Compound & Symmetry & Case & Theory & Result & experiment \\
\hline
CMg$_6$Zr$_2$(0001) & No. 164 & slab: large & the study of adsorption in BEEF-vdW (on RPBE's structures) & spread of the adsorption energy of H over BEEF-vdW's ensemble 0.16 eV; spread of the adsorption energy of N over BEEF-vdW's ensemble 0.70 eV; spread of the adsorption energy of H less that of N over BEEF-vdW's ensemble 0.55 eV & - \\
Al2Ge2O7 & C2/c & (11-1) surface & r2SCAN & surface energy 1.18 J/m² & - \\
SSn & No. 11 & - & HSE06+D3 & volume 22.7 Å³ per atom & SSn (Pnma): volume 24.54 Å³/atom (diffraction) \\
Ga$_2$P$_2$SZn & No. 31 & - & HSE06 & computed band gap 2.61 eV & - \\
ZnSb2O4 & P42/mbc & - & DD-r2SCANH with spin-orbit coupling & excess of the least direct gap over the band gap by DD-r2SCANH 0.03 eV & - \\
RbCa2Mo2ReO12 & P2/c & - & r2SCAN & net magnetic moment 0.00 μB per atom & - \\
AlO$_3$Sc & No. 148 & - & r2SCAN & density 3.97 g/cm³; energy above competing phases 70 meV/atom; cohesive energy 6.74 eV/atom & AlO3Sc (perovskite, Pnma): density 4.28 g/cm³ \\
Al$_2$GeTe(0001) & No. 156 & - & r2SCAN & surface energy 0.03 J/m² & - \\
Ca$_2$GaO$_6$Ta & No. 14 & - & HSE06 & formation energy -2.86 eV per atom & - \\
K$_3$O$_8$RbSc$_{36}$Zr$_{16}$ & No. 187 & - & r2SCAN & bulk modulus 72 GPa & - \\
Cs$_4$Se$_4$Sn & No. 218 & - & r2SCAN+rVV10 & net magnetic moment 0.00 μB per atom & - \\
MgMoO$_3$ & No. 2 & - & r2SCANh & computed least direct gap 0.91 eV; computed band gap with spin-orbit coupling 0.90 eV; density 5.41 g/cm³; energy above competing phases 118 meV/atom & - \\
CuMg2AlTe4 & Pc & - & r2SCAN+rVV10 & shear modulus 17 GPa; Young's modulus 47 GPa & - \\
GdCuHg6Cd8Te8Se8 & Pm & - & r2SCAN+rVV10 & volume 31.3 Å³ per atom & - \\
La2Se3 & Pnma & - & HSE06 & volume 28.1 Å³ per atom & - \\
TiSiSe & P4/nmm & (001) surface & r2SCAN & surface energy 0.09 J/m² & - \\